Simulation summary

* AuCuRb2C4 in P4/mmm, 1/1 SL: N12-SX absorption edge at α = 10 μm⁻¹ 3.093 eV, power reflection coefficient at 589 nm 11.96 %, 589 nm refractive index 2.057, k at 589 nm 0.000, 193 nm refractive index 1.326, k at 193 nm 0.569
* GaCuCoRu in P4mm: DFT (r2SCAN) cell volume per atom 12.3 Å³ per atom
* In3Ga3As2Sb4 in C222, 1 + 1 superlattice: DFT (r2SCAN) avg. distance from In to its 6 NNs 3.040 Å
* Ti4CO2N in P4/mmm, 1/1 SL: DFT (PBEsol) cell volume per atom 9.5 Å³ per atom
* Ni3Au in C2/m: DFT (LDA) (remark: doubtful: it includes the strain energy of another functional's geometry) E_f 0.17 eV per atom
* MnRb2Br2Cl2 in Cmm2, 2/2 SL: DFT (PBEsol) (remark: not the ground state) E_f -1.53 eV per atom
* CdCN2 in R-3m: DFT (PBEsol) cell volume per atom 13.0 Å³ per atom [observed: volume = 13.10 Å³/atom (diffraction)]
* NbRuCoPt in Pmmm: DFT (PBEsol) E_f -0.39 eV per atom